Compound, Symmetry, System, experiment, Functional, Remark, Result
2H-tungsten(IV) telluride, "P6_3/mmc, hexagonal", -, "WTe2 (1T', 6-layer polytype): band gap = 0.06 eV (quantum spin Hall monolayer on bilayer graphene/6H-SiC, scanning tunneling spectroscopy)", B3LYP, -, computed band gap 1.75 eV
Se, P3121, +1% biaxial strain in the (0001) plane, -, DFT (LDA), -, strain energy 0.476 meV atom⁻¹; direction-averaged in-plane stress σip (positive for tension) 0.417 GPa
AlB2N3, "Cmc2_1, orthorhombic", shear strain of +3.6% between the [010] and [001] directions, -, DFT-PBEsol, -, computed minimum direct energy gap 4.250 eV
Mn2SSe, "P-6m2, hexagonal", uniaxial strain ε = -2% along [1-100], -, DFT-PBEsol, -, average lateral strain 0.077 %
Ge3Si, C2/m, "-3% biaxial strain in the (001) plane, other dimensions held", -, Tersoff (force field), -, strain energy 26.38 meV atom⁻¹; direction-averaged in-plane stress σip (positive for tension) -6.843 GPa
CaCu5-type LaCo5, "P6/mmm, hexagonal", -, "saturation moment per atom = 1.18 μB (CaCu5 type, 4.2 K)", LAK, -, magnetic moment 1.39 μB per atom
SiGeN2O, "Cc, monoclinic", -, -, HSE06@PBE, -, computed minimum direct energy gap 5.196 eV
Ta3NbC4, "R-3m, rhombohedral", "biaxial ε∥ = +1.5%, (0001) plane", -, DFT (LDA), -, a 3.176 Å; c 30.33 Å; mass density 12.86 g/cm³; ⟨dNN⟩ 2.222 Å; smallest first-neighbour distance of tantalum 2.216 Å; longest Ta bond length in the first coordination shell 2.229 Å
YSc2N3, "P2_1/m, monoclinic", -, -, SevenNet-l3i5 (machine-learned potential), -, cell volume per atom 12.7 A^3/atom
SrBaTi2O6, "P4/mmm, tetragonal", -, -, DFT-PBEsol, -, cell volume per atom 12.2 A^3/atom
vanadium tribromide, -, "two-dimensional structure, ε_biax = +1% in plane", -, LAK, -, magnetic moment 0.50 μB per atom
Pb3GeSn2, "Imm2, orthorhombic", -, -, DFT-PBE, -, cell volume per atom 38.3 A^3/atom
hcp nickel, "P6_3/mmc, hexagonal", -, "Ni (Fm-3m): shear modulus = 76 GPa (electroformed), Young's modulus = 200 GPa (annealed), longitudinal speed of sound = 5480 m/s, transverse speed of sound = 3 km/s (approximate); Ni (fcc, Fm-3m): Poisson's ratio = 0.32 (polycrystal)", EAM (force field), -, Hill shear modulus 69.14 GPa; aggregate Young's modulus Y (VRH) 181.0 GPa; E − E_fcc 22.13 meV atom⁻¹; Voigt-Reuss-Hill Poisson ratio ν_VRH 0.309; polycrystalline P-wave velocity 5.300 km/s; transverse acoustic velocity vT in polycrystalline form 2.787 km/s
Hf3TiVN5, Imm2, +1% uniaxial strain along [010], -, DFT-PBE, doubtful, DOS near EF (about ±0.2 eV) 0.561 states/eV per atom; strain energy 1.648 meV atom⁻¹; σ_uniaxial (tensile > 0) 4.805 GPa
TaNbN2, "Cm, monoclinic", uniaxial strain ε = +1.2% along [001], -, revTPSS, -, DOS near EF (about ±0.4 eV) 0.127 states/eV per atom
InGa5N6, "Cm, monoclinic", "biaxial ε∥ = +1.5%, (001) plane", -, DFT-PBEsol, -, a 12.13 Å; unit cell dimension b 3.282 Å; c 7.635 Å; mass density 6.206 g/cm³; ⟨dNN⟩ 1.967 Å; smallest first-neighbour distance of nitrogen 1.934 Å
ScMn6Sn6, "P6/mmm, hexagonal", AFM stacking of FM (10-11) layers, -, DFT-PBE, doubtful: it includes the strain energy of another functional's geometry, energy referenced to the solution from a ferromagnetic initial guess 138.0 meV per Mn atom
Ti2VTa2C5, R-3m, -, -, DFT-PBE, -, ΔEf -0.72 eV per atom
Mn2TlO4, Pnma, -, -, DFT (r2SCAN), -, maximum site-projected spin moment 3.750 Bohr magnetons
rock-salt NaF, Fm-3m, -, -, revPBE, doubtful, reciprocal of the direction-averaged inverse hole effective mass 2.734 m_e
Sr2TiMnO6, "P4/mmm, tetragonal", at 12 gigapascals, -, PBE+U, not the ground state; doubtful, DOS near EF (about ±0.2 eV) 0.047 states/eV per atom; spin polarization near EF -16.41 %
rutile vanadium(IV) oxide, "P4_2/mnm, tetragonal", NSP calculation, "VO2 (C4 (rutile type), P42/mnm): density = 4.65 g/cm³; VO2 (rutile, P42/mnm): a = 4.551, c = 2.851 Å (346 K)", DFT-PBEsol, -, a 4.571 Å; c 2.744 Å; mass density 4.804 g/cm³; ⟨dNN⟩ 1.897 Å
yttrium orthotantalate, "P-4m2, tetragonal", -, "YTaO4 (P2/c): optical gap = 5.1 eV (at an unstated temperature, from absorption and luminescence, on a powder)", GW (G0W0 from PBE), -, computed band gap 3.83 eV
FeSi-type ruthenium monosilicide, -, -, -, DFT-PBEsol, without LO-TO splitting, highest phonon wavenumber at q = 0 (without LO–TO splitting) 447 cm-1
ditantalum pentoxide, "Pmm2, orthorhombic", -, "Ta2O5 (Amm2): band gap = 4.0 eV (powder, diffuse reflectance)", HSE06@PBE, -, computed minimum direct energy gap 4.469 eV
SbGaSeTe2, R3m, -, -, PBE+D3(BJ), -, ΔEf -0.21 eV per atom
CdZn4Se5, "I-4m2, tetragonal", "biaxial ε∥ = -3%, (100) plane", -, DFT-PBEsol, -, reciprocal of the direction-averaged inverse hole effective mass 0.221 m_e; strain energy 15.33 meV atom⁻¹; direction-averaged in-plane stress σip (positive for tension) -3.366 GPa
HfSi5C5Sn, "P3m1, trigonal", -, -, DFT-PBE, -, computed band gap 0.00 eV
ZrTiSe4, "P-4m2, tetragonal", -, -, DFT-PBEsol, doubtful, DOS near EF (about ±0.2 eV) 0.133 states/eV per atom
W2TiGeSi5, "I4mm, tetragonal", -, -, PET-MAD-S 1.6 (machine-learned potential), -, cell volume per atom 13.8 A^3/atom
Ag5CuSn2, "Pm, monoclinic", uniaxial strain ε = -0.5% along [001], -, DFT-PBEsol, -, a 5.058 Å; unit cell dimension b 4.712 Å; c 5.860 Å; mass density 9.992 g/cm³; ⟨dNN⟩ 2.848 Å; smallest first-neighbour distance of silver 2.812 Å
WTiMoS6, -, "two-dimensional structure, +0.5% in-plane uniaxial strain perpendicular to the shortest lattice vector", -, PW91, -, computed band gap 0.30 eV